Calculated properties

According to HSE03, an aluminum dopant on a silicon site (Al_Si) in GeSi2O6 in C2 (x_Al = 25%) has a calculated widest gap in the density of states around EF of 4.882 eV, a calculated electronic gap between occupied and empty levels of 0.000 eV, a total spin magnetic moment of the cell of 1 μ_B and a maximum atom-resolved spin moment of 0.238 μ_B. At the HSE06@PBE level, a 2D sheet of ordered MoSe1.75S0.25 in R3m (1L) (remark: doubtful) shows an EA of 3.43 eV. According to PET-OMat-S (machine-learned potential), C54 TiSi2 in Fddd has a mean atomic volume of 14.1 Å^3/atom. In experiments on it, the volume is 14.14 Å³/atom (diffraction). According to PBE+D3(BJ), a 2D sheet of VSnS4 in P2/m (1L) has a maximum atom-resolved spin moment of 0.823 μ_B. According to DFT-PBE, AgPS3 in C2/m has a calculated VBM–CBM gap of 1.31 eV. At the HSE06@PBE level, LaLuS3 in P21/m shows a calculated VBM–CBM gap of 2.85 eV. At the DFT-PBEsol level, the Sn3SeTe2(010) surface in C2/m (6.6 Å thick film) shows an E_surf of 0.51 J/m². According to DFT-PBEsol, a 2D sheet of WSeTe has an EA of 3.44 eV. At the DFT-PBEsol level, In2Ga3N5 in C2 shows a K0 of 165 GPa. At the DFT-PBE level, Pb substituting for Ga (site 2 of 2) in InGa2Al3N6 in P1 (1 in 4) shows a cell length a of 3.268 Å, a b lattice parameter of 5.344 Å, a c-axis lattice parameter of 8.703 Å, a mean distance between the dopant and its 4 nearest neighbours of 2.227 Å and a relative change in mean atomic volume of 5.208 %. At the DFT-PBEsol level, PdSeS in Pca21 shows a K0 of 46 GPa. According to DFT-PBEsol, Al4Sb3As in P-43m (remark: doubtful) has a Poisson's ratio (Voigt–Reuss–Hill average) of 0.273. According to DFT-PBE, the neutral aluminum vacancy (V_Al) (next to 6 Al and 6 Nb) in HfNb3Al2C2 in P3m1 (32-site supercell, all Δμ = 0 relative to the elemental phases) has an energy of formation of 3.04 eV. According to HSE06@PBE, a 2D sheet of MoSeTe in P63mc (1L) has a calculated VBM–CBM gap of 1.74 eV. At the LDA+U level, BaZnBO3F in P-6 shows a calculated VBM–CBM gap of 4.02 eV. Experiment gives it an optical gap of 5.56 eV (UV cut-off). According to MACE-MPA-0 (machine-learned potential), a neutral Te vacancy in a sheet of B2S2Te (35-atom cell, from the pure elements) has an energy of formation of 0.53 eV. At the DFT-PBE level, an arsenic dopant on an antimony site (As_Sb) (next to 1 Al and 3 Ga) in ordered Ga0.5Al0.5Sb in R3m (1 out of 32) shows a cell length a of 4.388 Å, a c-axis lattice parameter of 21.49 Å, a mean distance between the dopant and its 4 nearest neighbours of 2.548 Å and a relative change in mean atomic volume of -0.672 %. At the DFT-PBEsol level, the ordered Zr0.5Ti0.5Si(010) surface in P21/m (3.7 Å thick film) shows a density of states within about 0.2 eV of the Fermi energy of 0.729 states/eV per atom. At the DFT (r2SCAN) level, the (0001) surface of alpha-quartz SiO2 in P3121 (5.4 Å film) (remark: doubtful: it includes the strain energy of another functional's geometry) shows an E_surf of 2.56 J/m². Experimentally, SiO2 (quartz, P3121) has a mean surface energy of 0.78 J/m² (powder). At the DFT-PBEsol level, the TaAsO(010) surface in P21/c (5.6 Å thick film) (remark: doubtful: the gap is so narrow that the bands may be crossed or inverted) shows a calculated Eg^dir of 0.480 eV. At the DFT-PBEsol level, the Ru3Pt(100) surface in Imm2 (5.4 Å thick film) shows a density of states within about 0.2 eV of the Fermi energy of 1.504 states/eV per atom. According to DFT-PBE, neutral cadmium on the magnesium site (Cd_Mg) in ordered Mg0.5Cd0.5Se in I-42d (32-site supercell, all Δμ = 0 relative to the elemental phases) (remark: doubtful: it includes the strain energy of another functional's geometry) has an energy of formation of 1.33 eV. At the PBE+D3(BJ) level, Cr substituting for Mo (site 3 of 3) in Mo3ReS8 in Pmm2 (1 in 6) (remark: doubtful) shows a density of states within about 0.4 eV of the Fermi energy of 0.277 states/eV per atom. At the DFT (r2SCAN) level, a selenium dopant on an arsenic site (Se_As) in SrCu4As2 in R-3m (1 out of 8) shows a cell length a of 4.154 Å, a c-axis lattice parameter of 23.75 Å, a mean distance between the dopant and its 4 nearest neighbours of 2.508 Å and a relative change in mean atomic volume of 0.397 %.